DFT results

| compound | symmetry | case | theory | cell volume per atom [A^3/atom] | experimental value |
|---|---|---|---|---|---|
| B1 lithium fluoride | - | - | PET-OMat-S (machine-learned potential) | 8 | volume 8.17 Å³/atom (diffraction) |
| HgZn2SeTe2 | P3m1 | +3% biaxial strain in the (10-10) plane | PET-OMAD-S (machine-learned potential) | 29 | - |
| Bi$_2$S$_2$ICl | Pmn2$_1$, no. 31 | - | MACE-MPA-0+D3(BJ) (machine-learned potential) | 29 | - |
| Pb$_3$GeSe$_4$ | P4/mmm, no. 123 | - | LAK | 30 | - |
| Ag$_2$PbSnS$_4$ | C2/m, no. 12 | - | DFT-PBEsol | 20 | - |
| cubic zinc(II) sulfide | - | - | r²SCAN+D4 | 19 | volume 19.78 Å³/atom (diffraction) |
| Tl3SbI6 | Fm-3m | at 6 GPa | PET-OMat-S (machine-learned potential) | 38 | - |
| GaIn$_2$AsSb$_2$ | Imm2, no. 44 | - | DFT-r2SCAN | 31 | - |
| LiMoN$_2$ | R$\bar{3}$m, no. 166 | - | DFT-r2SCAN | 10 | - |
| Ni2OS | R-3m | - | DFT-PBE | 11 | - |
| Zr2SnPtS8 | C2/m | -1.2% biaxial strain in the (100) plane | GFN1-xTB (tight binding) | 20 | - |
| NbZrSi$_2$O$_8$ | Amm2, no. 38 | external pressure of 1.5 GPa | PET-MAD-S 1.6 (machine-learned potential) | 11 | - |
| AuCu3-type Pd$_3$Mg | - | - | DFT-r2SCAN | 15 | - |
| MnFe$_2$Ni$_3$ | P2/m, no. 10 | ε$_{biax}$ = -0.75% in the (001) plane | DFT-PBEsol | 11 | - |
| W$_2$MoSi$_6$ | Fmmm, no. 69 | -0.8% strain applied along the [010] axis | PET-OMAD-S (machine-learned potential) | 13 | - |
| In$_2$Ga$_2$P$_3$Sb | Amm2, no. 38 | - | PET-OMat-S (machine-learned potential) | 26 | - |